compound  symmetry  case  experimental value  theory  atomic volume [Å^3/atom]
hexagonal zinc telluride  P6₃mc  -  volume = 27.59 Å³/atom (diffraction)  MACE-MPA-0+D3(BJ) (machine-learned potential)  28.7
39R-silicon carbide  R3m  uniaxially strained by +2.25% along [0001]  unstrained SiC (P3m1): volume = 10.34 Å³/atom (diffraction)  GGA-PBEsol  10.5